DFT results

Formula & Space group & System & Method & Remark & Calculated largest Eg near the Fermi energy [eV] & Calculated E_LUMO − E_HOMO [eV] & observed \\
\hline
tantalum(V) oxide & Pmmn & - & HSE06 hybrid DFT & - & 3.706 & 3.706 & Ta2O5 (phase not stated): band gap 3.9 eV \\
Sr6TiO8 & Fm-3m & substitutional K impurity at the Sr site, substituted fraction x = 1/12 & DFT (PBEsol) & - & 3.276 & 0.000 & - \\
ordered Cd0.5Hg0.25Zn0.25Te & Amm2 & - & DD-r2SCANH & - & 1.243 & 1.243 & - \\
ordered CdS0.5Se0.5 & R3m & - & HSE06 hybrid DFT & - & 1.586 & 1.586 & - \\
RbCl3 & P-1 & substitutional Se impurity at the Cl site (site 2 of 3), substituted fraction x = 1/18 & HLE16 & - & 1.085 & 1.085 & - \\
PbSnO3 & R-3c & Al substituting for Sn, 1 in 6 & HSE06 hybrid DFT & - & 3.167 & 0.000 & undoped PbSnO3 (Fd-3m): band gap 2.8 eV (powder, UV-vis diffuse reflectance) \\
ordered Al2CS0.5Se0.5 & I-4 & - & HSE06 hybrid DFT & - & 2.278 & 2.278 & - \\
silver aluminum oxide & P63/mmc & substitutional Nb impurity at the Al site, substituted fraction x = 1/8 & DFT (PBEsol) & - & 0.542 & 0.509 & undoped AgAlO2 (Pna21): band gap 2.95 eV (powder) \\
RbAgC2 & P4/mmm & substitutional Sr impurity at the Rb site, substituted fraction x = 1/8 & DFT (PBEsol) & - & 2.302 & 0.000 & - \\
PoS & P1 & - & r2SCAN meta-GGA & doubtful: it relaxed to a cell whose proportions differ from the given one's by over 8% & 0.883 & 0.883 & - \\
Al4PAs3 & I-42m & - & DD-RSH-CAM & - & 2.195 & 2.195 & - \\
NaBaGaF6 & P312 & - & evGW0@r2SCAN & - & 10.72 & 10.72 & - \\